{"compound": "Y4AsTe3", "space_group": "Cmmm", "system": "compare: mixture", "method": "RPBE", "volume V from the Hammer–Hansen–Nørskov functional (RPBE) [A^3/atom]": 29.16, "RPBE formation energy [eV per atom]": -1.377}
{"compound": "B3 magnesium telluride", "experiment": "band gap 3.6 eV", "method": "r2SCAN", "calculated Eg (direct) [eV]": 3.10}
{"compound": "Zr4TaAl3 intermetallic", "space_group": "I4/mcm", "system": "(001) slab", "method": "r2SCAN", "remark": "on (001), O next to Zr, H to Al, Ta and Zr", "final-state energy for H2O dissociation onto adjacent sites (r2SCAN) [eV]": -2.87}
{"compound": "lead lanthanum oxide PbLaO", "space_group": "P4/nmm", "system": "(102) slab", "method": "r2SCAN", "E_surf [J m-2]": 0.68}
{"compound": "ZnBeC8O8N12H20Cl4", "space_group": "P-1", "method": "HSE06+D3", "mean atomic volume [A^3/atom]": 10.0}
{"compound": "Y2AgCd", "space_group": "P4/mmm", "method": "r2SCAN", "incompressibility [GPa]": 66}
{"compound": "barium titanium tin oxide Ba2TiSnO6", "space_group": "Fm-3m", "method": "the study of doping limits (r²SCAN, against HSE06's band edges)", "VBM-referenced Fermi energy at the hole-doping limit [eV]": 0.94, "n-type pinning energy below the CBM [eV]": 0.89, "minimum of the electron and hole doping limits [eV]": 0.89}
{"compound": "CaCu2SiSe2S2", "space_group": "C2", "method": "r2SCAN", "net magnetization [Bohr magnetons per atom]": 0.00}
{"compound": "gadolinium lutetium tantalum oxide Gd3LuTa12O36", "space_group": "Cm", "method": "r2SCAN", "remark": "the magnetic order is undecided", "largest local moment [Bohr magnetons]": 6.89, "saturation magnetisation μ_0M_s [T]": 0.13, "energy advantage of parallel spin alignment over the best alternative arrangement [meV per magnetic atom]": 0.0}
{"compound": "CuGePS", "space_group": "Pca21", "method": "r2SCAN", "net magnetization [Bohr magnetons per atom]": 0.00}
{"compound": "PbAu2F8", "space_group": "I422", "method": "HSE06", "calculated band gap [eV]": 3.65}
{"compound": "ZrTaCo4 intermetallic", "space_group": "F-43m", "system": "(100) slab", "method": "r2SCAN", "work function [eV]": 4.37}
{"compound": "iron nickel silicide Fe3NiSi", "space_group": "C2/m", "method": "r2SCAN", "incompressibility [GPa]": 192}
{"compound": "strontium beryllium indium oxide Sr15BeIn16O40", "space_group": "P1", "method": "r²SCANh", "net magnetization [Bohr magnetons per atom]": 0.00}
{"compound": "Mn2Fe5Al intermetallic", "space_group": "R-3m", "method": "r2SCAN", "largest local moment [Bohr magnetons]": 3.22, "saturation magnetisation μ_0M_s [T]": 2.26, "abs((N_↑ − N_↓)/(N_↑ + N_↓)) at EF [%]": 53, "energy advantage of parallel spin alignment over the best alternative arrangement [meV per magnetic atom]": 15}
{"compound": "Nd5Si3C", "space_group": "P6_3/mcm", "method": "r2SCAN", "calculated density [g/cm^3]": 5.98, "E_compound − E_competing phases [meV per atom]": 90, "density of states at the Fermi level [per eV per atom]": 0.93}
{"compound": "La2Pd2In intermetallic", "space_group": "P4/mbm", "system": "(201) slab", "method": "the study of adsorption in HSE06+D4 (starting from r²SCAN's structures)", "adsorption energy ΔE_H calculated with HSE06+D4 [eV]": -0.61, "adsorption energy ΔE_S calculated with HSE06+D4 [eV]": -2.43, "E_ads(H) − E_ads(S) (HSE06+D4) [eV]": 1.82}
{"compound": "dysprosium copper tungsten oxide DyCuW2O8", "space_group": "P-1", "method": "r2SCAN", "remark": "4f levels left out", "calculated band gap [eV]": 1.30}
{"compound": "ordered Mg0.25Cd0.25Zn0.5Te", "space_group": "I-42m", "system": "(102) slab", "method": "r²SCAN+rVV10", "E_surf [J m-2]": 0.42}
{"compound": "Ta4CN", "space_group": "C2/m", "system": "(100) surface, slab: large", "method": "the study of adsorption in BEEF-vdW (on RPBE's structures)", "BEEF-vdW ensemble spread of the O* binding energy [eV]": 0.32}
{"compound": "lanthanum gold zinc phosphide LaAuZnP2", "space_group": "Cm", "method": "r2SCAN", "enthalpy of formation [eV per atom]": -0.85}
{"compound": "CaZnPb", "space_group": "P63mc", "method": "r2SCAN", "net magnetization [Bohr magnetons per atom]": 0.00}
{"compound": "zirconium zinc nitride Zr2ZnN", "space_group": "Cmcm", "method": "PBEsol", "net magnetization [Bohr magnetons per atom]": 0.00}
{"compound": "PbSnS2", "space_group": "Pmn21", "experiment": "PbSnS2 (Pnma): optical gap 1.05 eV", "method": "HSE06+D3", "calculated band gap [eV]": 1.43}
{"compound": "scandium iridium germanide Sc3Ir2Ge3", "space_group": "Cmcm", "method": "r2SCAN", "incompressibility [GPa]": 133}
{"compound": "Zn3Sb2O8", "space_group": "C2/c", "system": "(010) slab", "method": "r2SCAN", "E_surf [J m-2]": 1.02}
{"compound": "NdCo2Ga3 intermetallic", "space_group": "Cmcm", "system": "(100) slab", "method": "r2SCAN", "remark": "on the NdGa side of (100), with the saddle 0.24 eV below the gas", "r2SCAN NH3(g) dissociative chemisorption barrier [eV]": 0.00}
{"compound": "Sr2LaSbO6", "space_group": "P2_1/c", "method": "HSE06", "calculated band gap [eV]": 5.59}
{"compound": "AgCuZnSnTe4", "space_group": "I-4", "method": "r²SCAN+rVV10", "calculated density [g/cm^3]": 6.03, "E_compound − E_competing phases [meV per atom]": 22, "energy of cohesion [eV per atom]": 3.04}
{"compound": "IrCd7Zn8Sn16Sb32", "space_group": "P-4", "method": "r²SCAN+rVV10", "calculated density [g/cm^3]": 5.84, "E_compound − E_competing phases [meV per atom]": 45, "energy of cohesion [eV per atom]": 2.78, "density of states at the Fermi level [per eV per atom]": 0.17}
{"compound": "Ti8CN7", "space_group": "Fm-3m", "system": "dilute limit of W doping", "method": "r2SCAN", "dilute heat of solution of W [eV]": 1.12, "dissolution energy of tungsten at saturation [eV]": 1.47, "W impurity relaxation volume Ω_rel [Å³]": 1.2}
{"compound": "NaCaAlF6", "space_group": "P-31c", "method": "r2SCAN", "enthalpy of formation [eV per atom]": -3.81}